| crystal | symmetry | case | theory | remark | result | lab value |
|---|---|---|---|---|---|---|
| monoclinic CsPdI₃ | C2/m | - | rSCAN | doubtful: it includes the strain energy of another functional's geometry | ΔEf -0.99 eV per atom | - |
| tetragonal Cs₂SrMgBi₂ | P4̄m2 | - | DFT-LDA | - | V/N 40.7 A^3/atom | - |
| trigonal TiP₂O₆F₂ | P3̄m1 | (0001) biaxial strain, ε∥ = +1.5%, ε⊥ = 0 | HSE06+BSE | - | lowest direct exciton binding energy 1.409 eV; lowest dipole-allowed exciton energy 3.109 eV | - |
| Cd6BeS7 | R3m | - | DFT (PBEsol) | - | lowest q = 0 optical phonon frequency ν_opt (minus sign if imaginary) 23.61 cm-1 | - |
| tetragonal VNi₂Si₂ | I4/mmm | - | MACE-MPA-0 (machine-learned potential) | - | V/N 12.4 A^3/atom | - |
| monoclinic WMoSe₄ | Cm | - | optPBE-vdW | - | lowest q = 0 optical phonon frequency ν_opt (minus sign if imaginary) 97.82 cm-1 | - |
| rhombohedral calcium thioaluminate (CaAl₂S₄) | R3̄m | shear strain of +1.5% between the [11̄00] and [0001] directions | vdW-DF3-opt2 | - | theoretical Eg 1.56 eV | unstrained CaAl2S4 (Fddd): band gap = 4.63 eV (single crystal, 300 K, optical energy gap) |
| tetragonal NbVRu | I4mm | - | PET-MAD-S 1.6 (machine-learned potential) | - | VRH shear modulus G 86.55 GPa; VRH Young's modulus 225.9 GPa; elastic stiffness coefficient c11 330.4 GPa; elastic stiffness coefficient c12 134.7 GPa; elastic stiffness coefficient c13 127.8 GPa; elastic stiffness coefficient c33 300.4 GPa | - |
| Nb4VRu | P4/mmm | - | DFT (r2SCAN) | - | V/N 16.5 A^3/atom | - |
| monoclinic B₄N₂AsP | Pm | external pressure of 3 GPa | DFT (PBEsol) | without LO-TO splitting | highest Γ-point phonon frequency 1026 cm-1 | - |
| tetragonal Ni₂CuSn | I4/mmm | -1% (001) biaxial strain | DFT (PBEsol) | - | electronic density of states near the Fermi level (within about 0.2 eV) 0.520 states/eV per atom; Fermi-surface average of vF 5.395 10⁵ m/s; E_strain 0.690 meV per atom; average in-plane stress (σxx + σyy)/2 (tensile > 0) -1.446 GPa | - |
| hexagonal AuAg₃ | P6̄m2 | - | DFT (PBEsol) | - | resistivity–mean free path product in the basal plane 7.904 10⁻¹⁶ Ω m²; c-axis resistivity scaling figure of merit (ρ0λ) 10.66 10⁻¹⁶ Ω m² | - |
| orthorhombic CuAl₅ | Pmmm | - | MACE-MPA-0 (machine-learned potential) | without LO-TO splitting | highest Γ-point phonon frequency 286 cm-1 | - |
| BiGaO2S | P4mm | - | SevenNet-l3i5+D3(BJ) (machine-learned potential) | - | VRH shear modulus G 36.88 GPa; VRH Young's modulus 97.63 GPa; elastic stiffness coefficient c11 154.4 GPa; elastic stiffness coefficient c12 106.9 GPa; elastic stiffness coefficient c13 52.75 GPa; elastic stiffness coefficient c33 121.8 GPa | - |
| hexagonal Ca₃ZnAl₃Sn₂ | P6̄2m | - | DFT (r2SCAN) | - | e-ph resistivity at room temperature (I ∥ ab) 50.23 micro-ohm cm; ρc (phonon-limited, 300 K) 48.99 micro-ohm cm; electron-phonon coupling parameter 0.568; conduction-electron mean free path at room temperature 5.589 nm | - |
| orthorhombic Ga₃BP₃Sb | Amm2 | - | DFT (PBEsol) | - | longitudinal wave speed cL in a polycrystal 5.919 km s⁻¹; transverse sound velocity vt of the polycrystalline aggregate 3.498 km s⁻¹; elastic Debye temperature θD 428.5 K | - |